First-principles data

* Pt-Ag-Ru compound Pt3AgRu4 (space group P2/m, no. 10): PET-OMat-S (machine-learned potential) bulk modulus B 233 GPa
* V-Ru compound V3Ru2 (space group P4/mmm, no. 123), -2% biaxial strain parallel to (110): SevenNet-0 (machine-learned potential) cell volume per atom 13.3 Å3/atom
* Zn4CuCaBaGe3 (space group P-4m2, no. 115), -3% biaxial strain parallel to (001): r2SCAN meta-GGA D(E) averaged from about 0.4 eV below to about 0.4 eV above EF 0.274 states/eV per atom, E_strained − E_unstrained 11.72 meV/atom, average in-plane stress (σxx + σyy)/2 (tensile > 0) -3.563 GPa
* VW2S5Te (space group P3m1, no. 156), constrained to the W2ZrS5Te lattice: r2SCAN+D3(BJ) bulk modulus B 37 GPa
* ordered SnTe0.25S1.75 (space group P3m1, no. 156), -1.5% biaxial strain parallel to (0001): r2SCAN+D3(BJ) (remark: without LO-TO splitting) highest-frequency Γ mode without LO–TO splitting 340 cm-1
* Ti-Au-Sn compound TiAu6Sn (space group C2/m, no. 12): r2SCAN meta-GGA cell volume per atom 18.0 Å3/atom
* Ag-Cu-Al compound AgCu2Al4 (space group R-3m, no. 166), constrained to the AgCu2Sn4 lattice: mBEEF D(E) averaged from about 0.2 eV below to about 0.2 eV above EF 0.336 states/eV per atom
* Bi2Ge2O7 (space group Fd-3m), +2.4% uniaxial strain along [001], other dimensions held: DD-r2SCANH calculated smallest direct gap 4.611 eV
* Pt-Pb compound Pt7Pb (space group Fm-3m, no. 225), constrained to the Pt7Ge lattice: PET-OMAD-S (machine-learned potential) bulk modulus B 326 GPa
* Sn4SO7 (space group R3, no. 146), +1.5% shear deformation between [0001] and [1-100]: HSE06 hybrid DFT calculated smallest direct gap 1.704 eV, E_strained − E_unstrained 0.754 meV/atom, shear stress 1.330 GPa
* bcc Sb, at 1 gigapascals: HSE06 hybrid DFT D(E) averaged from about 0.2 eV below to about 0.2 eV above EF 0.519 states/eV per atom, average Fermi velocity 16.85 10⁵ m/s
* potassium nickel fluoride KNi3F10 (space group I-42m, no. 121): r2SCAN meta-GGA calculated gap between occupied and unoccupied bands at the sampled k-points (may overestimate the band gap, reported as 0 below 0.1 eV) 0.81 eV
* scheelite-type VScO4, -0.5% biaxial strain parallel to (001): HSE06 hybrid DFT calculated energy band gap 4.10 eV; vs experiment: unstrained VScO4 (I41/amd): optical gap = 3.49 eV (77 K, lowest band of the luminescence excitation spectrum)
* Cu3Au-type SnNi3, uniaxial [001] strain of -1.2%: MS-B86bl (remark: doubtful: the average over energy may be far from the value at the Fermi level itself, and can even change the other way) D(E) averaged from about 0.2 eV below to about 0.2 eV above EF 0.661 states/eV per atom
* ZrPd3Ge2Si2 (space group Pm), on the lattice of ZrCo3Ge2Si2: DFT (PBEsol) mean NN distance 2.405 Å, average Pd-site bond length (first coordination sphere) 2.461 Å
* V-Fe-Cu compound VFeCu4 (space group Cmmm, no. 65): DFT (PBEsol) (remark: doubtful) D(E) averaged from about 0.4 eV below to about 0.4 eV above EF 0.666 states/eV per atom, VRH shear modulus G 72.89 GPa, E_VRH 190.9 GPa, highest Γ-point phonon frequency of the simulation cell 286.5 cm-1, maximum local spin moment 1.357 μB, polycrystalline Poisson's ratio ν (Hill average) 0.310
* Ruddlesden–Popper Nb2SrLi2O7 (space group I4/mmm, no. 139): GW (G0W0@r2SCAN) calculated smallest direct gap 3.491 eV
* Nb-Rh-Co-Cu compound NbRhCoCu (space group F-43m, no. 216): r2SCAN meta-GGA stiffness matrix element C44 114.0 GPa, polycrystalline Poisson's ratio ν (Hill average) 0.401
* lithium chromium telluride LiCrTe2 (space group P-3m1, no. 164): PET-OMat-S (machine-learned potential) wavenumber of the lowest-lying optical phonon at the Brillouin zone centre (negative if imaginary) 115.1 cm-1
* ZrNb2CrC4 (space group R3m): r2SCAN meta-GGA enthalpy of formation -0.58 eV/atom
* HfPt2S2Se4 (space group P3m1), -0.8% biaxial strain in the (0001) plane: HSE06+D3 calculated smallest direct gap 1.630 eV, E_strained − E_unstrained 1.697 meV/atom, average in-plane stress (σxx + σyy)/2 (tensile > 0) -1.460 GPa
* C10H6Br2N2O4 (space group P-1, no. 2), at 1 gigapascals: r2SCAN meta-GGA calculated energy band gap 1.51 eV
* Mg3S2Te (space group P-3m1, no. 164), uniaxial [11-20] strain of -2%: DFT (PBEsol) cell volume per atom 19.8 Å3/atom
* magnesium manganese platinum nitride MgMnPt2N (space group P4/mmm, no. 123): DFT (PBEsol) (remark: not the ground state; doubtful) mean NN distance 2.166 Å, c lattice constant 3.729 Å